| Crystal | Space group | Case | Functional | Remark | Result | experiment |
|---|---|---|---|---|---|---|
| EuPb3Te4 | Pm-3m | Sb incorporated on the Te sublattice (SbTe) (next to 6 Pb), with 12.5% antimony | GGA-PBE | - | cell parameter a 6.552 Å; ⟨dNN⟩ (dopant site, 6-fold coordination) 3.219 Å; relative change in volume per atom -1.008 % | - |
| WMoN2 | P-6m2 | - | r²SCAN | - | cell parameter a 2.864 Å; unit cell dimension c 5.749 Å | - |
| Mn2SSe | C2/m | biaxial ε∥ = +3.6% in (11-20) ∥ {110}_cubic | GGA-PBEsol | not the ground state | cell parameter a 6.426 Å; cell parameter along the b axis 3.513 Å; unit cell dimension c 6.445 Å | - |
| W2GeSi3 | Cm | - | r²SCAN | - | cell parameter a 8.533 Å; cell parameter along the b axis 3.241 Å; unit cell dimension c 6.487 Å; β (conventional cell) 112.3 deg | - |
| WMoGe2Si2 | Amm2 | Hf substituting for W, 16.7% Hf | r²SCAN | - | cell parameter a 4.634 Å; cell parameter along the b axis 4.639 Å; unit cell dimension c 8.044 Å; ⟨dNN⟩ (dopant site, 10-fold coordination) 2.710 Å; relative change in volume per atom 1.433 % | - |
| VTa3Si4 | Pmm2 | W substituting for Ta (site 2 of 3), 8.33% W | LDA | - | cell parameter a 3.116 Å; cell parameter along the b axis 7.881 Å; unit cell dimension c 4.784 Å; ⟨dNN⟩ (dopant site, 12-fold coordination) 2.761 Å; relative change in volume per atom -0.509 % | - |
| WSSe | - | I incorporated on the Se sublattice (ISe) in a sheet, 1 out of 12 | GGA-PBEsol | - | cell parameter a 3.210 Å; out-of-plane distance between the outermost atoms 3.619 Å; ⟨dNN⟩ (dopant site, 3-fold coordination) 2.790 Å; ΔA_atom/A_atom 0.136 % | - |
| spinel FeCr2S4 | Fd-3m | - | r²SCAN | - | cell parameter a 9.957 Å | a = 9.966 Å (daubreeite, spinel type, 298 K, X-ray diffraction) |
| NiAs-type PtSb | P63/mmc | - | GGA-PBE | - | cell parameter a 4.227 Å; unit cell dimension c 5.537 Å; ρ 12.28 g/cc; mean NN distance 2.787 Å; smallest interatomic separation 2.769 Å | a = 4.138, c = 5.471 Å (NiAs type) |
| half-Heusler MnCuSb | - | As incorporated on the Sb sublattice (AsSb), 1 out of 8 | GGA-PBEsol | not the ground state | cell parameter a 5.943 Å; ⟨dNN⟩ (dopant site, 4-fold coordination) 2.485 Å; relative change in volume per atom -1.511 % | - |
| AlAg | P4/mmm | - | r²SCAN | - | cell parameter a 2.840 Å; unit cell dimension c 12.30 Å | - |
| NbWMo2Se8 | P-6m2 | S incorporated on the Se sublattice (SSe) (site 4 of 4), 1 out of 24 | r2SCAN+D3(BJ) | - | cell parameter a 3.333 Å; unit cell dimension c 25.87 Å; ⟨dNN⟩ (dopant site, 3-fold coordination) 2.414 Å; relative change in volume per atom -0.519 % | - |
| Mg5In | P-62m | Sn incorporated on the In sublattice (SnIn), 1 out of 6 | r²SCAN | - | cell parameter a 5.501 Å; unit cell dimension c 5.133 Å; ⟨dNN⟩ (dopant site, 12-fold coordination) 3.173 Å; relative change in volume per atom 0.243 % | - |
| Mn2NiO3 | P-3m1 | - | GGA-PBEsol | - | cell parameter a 3.076 Å; unit cell dimension c 7.170 Å; ρ 6.120 g/cc; mean NN distance 2.117 Å; smallest interatomic separation 2.092 Å | - |
| SnSiC2 | P-4m2 | N incorporated on the C sublattice (NC), with 12.5% nitrogen | GGA-PBEsol | - | cell parameter a 3.284 Å; unit cell dimension c 4.755 Å; ⟨dNN⟩ (dopant site, 4-fold coordination) 2.063 Å; relative change in volume per atom -0.491 % | - |
| LiCu3I4 | P-43m | Se incorporated on the I sublattice (SeI), 1 out of 16 | GGA-PBEsol | - | cell parameter a 5.992 Å; ⟨dNN⟩ (dopant site, 4-fold coordination) 2.340 Å; relative change in volume per atom -1.673 % | - |
| HfZr2SiO8 | I-4 | Ga incorporated on the Si sublattice (GaSi), 1 out of 4 | GGA-PBEsol | - | cell parameter a 4.964 Å; unit cell dimension c 10.36 Å; ⟨dNN⟩ (dopant site, 4-fold coordination) 1.853 Å; relative change in volume per atom 0.836 % | - |
| WZ AlAs | - | - | GGA-PBEsol | - | cell parameter a 4.011 Å; unit cell dimension c 6.582 Å | - |
| Al2H3P3O9 | P63/m | F substituting for O (2-fold site), 1 in 18 | GGA-PBE | - | cell parameter a 8.077 Å; unit cell dimension c 7.230 Å; mean dopant–nearest-neighbour distance 1.716 Å; relative change in volume per atom 2.300 % | - |
| CsHSO4 | P21/c | - | r²SCAN | - | cell parameter a 8.171 Å; cell parameter along the b axis 5.777 Å; unit cell dimension c 11.05 Å; β (conventional cell) 119.2 deg | a = 8.214, b = 5.809, c = 10.984 Å (296 K, X-ray diffraction, on the paper's own axes) |
| B1 PbTe | - | - | GGA-PBE | - | cell parameter a 6.563 Å; ρ 7.868 g/cc; mean NN distance 3.281 Å; average distance from Pb to its 6 nearest neighbors 3.281 Å | a = 6.454 Å (fcc, 298 K), density 8.16 g/cm³ (300 K) |
| RbVCl3 | P63/mmc | S incorporated on the Cl sublattice (S_Cl), with 8.33% sulfur | GGA-PBE | - | cell parameter a 7.174 Å; unit cell dimension c 6.069 Å; ⟨dNN⟩ (dopant site, 2-fold coordination) 2.356 Å; relative change in volume per atom -1.402 % | - |
| Y2CoAgSb2 | R3m | Pt incorporated on the Ag sublattice (PtAg), with 14.3% platinum | GGA-PBEsol | - | cell parameter a 4.546 Å; unit cell dimension c 22.32 Å; ⟨dNN⟩ (dopant site, 8-fold coordination) 2.822 Å; relative change in volume per atom -0.203 % | - |
| FeNi | R-3m | - | GGA-PBE | - | cell parameter a 2.516 Å; unit cell dimension c 12.39 Å; ρ 8.399 g/cc; mean NN distance 2.516 Å; smallest interatomic separation 2.516 Å | FeNi (tetrataenite, P4/mmm): density 8.275 g/cm³ (calculated from cell) |
| Nb2C | P-3m1 | Ta incorporated on the Nb sublattice (TaNb), 1 out of 18 | GGA-PBE | - | cell parameter a 3.134 Å; unit cell dimension c 4.986 Å; ⟨dNN⟩ (dopant site, 3-fold coordination) 2.195 Å; relative change in volume per atom -0.060 % | - |
| NiAs-type MnSb | - | - | GGA-PBE | - | cell parameter a 4.091 Å; unit cell dimension c 5.597 Å; ρ 7.234 g/cc; mean NN distance 2.745 Å; smallest interatomic separation 2.745 Å | a = 4.13, c = 5.78 Å, density 6.9 g/cm³ |
| LaY2ScO6 | R3 | Ca substituting for Y (site 2 of 2), 1 in 6 | GGA-PBE | - | cell parameter a 5.821 Å; unit cell dimension c 14.85 Å; ⟨dNN⟩ (dopant site, 6-fold coordination) 2.342 Å; relative change in volume per atom 0.417 % | - |
| SnSi4Ge5 | I-4m2 | - | GGA-PBEsol | - | cell parameter a 3.994 Å; unit cell dimension c 28.26 Å | - |
| PtNiGeSi | Pm | Zn incorporated on the Pt sublattice (ZnPt) (next to 2 Ge, 2 Ni, 2 Pt and 4 Si), 1 out of 8 | GGA-PBE | - | cell parameter a 5.402 Å; cell parameter along the b axis 3.605 Å; unit cell dimension c 6.012 Å; ⟨dNN⟩ (dopant site, 10-fold coordination) 2.685 Å; relative change in volume per atom 0.320 % | - |
| C | R-3m | P substituting for C, under +0.5% of biaxial strain in the (111) plane, 1.85% P | GGA-PBEsol | - | cell parameter a 2.528 Å; unit cell dimension c 6.214 Å; ⟨dNN⟩ (dopant site, 4-fold coordination) 1.699 Å; relative change in volume per atom 1.109 % | - |
| CaZn2Si2 | Imm2 | - | GGA-PBE | - | cell parameter a 4.086 Å; cell parameter along the b axis 4.368 Å; unit cell dimension c 10.33 Å | - |
| Pt2ZnAg | P4/mmm | Mg incorporated on the Ag sublattice (MgAg), 1 out of 8 | GGA-PBEsol | - | cell parameter a 3.964 Å; unit cell dimension c 3.789 Å; ⟨dNN⟩ (dopant site, 12-fold coordination) 2.751 Å; relative change in volume per atom -0.293 % | - |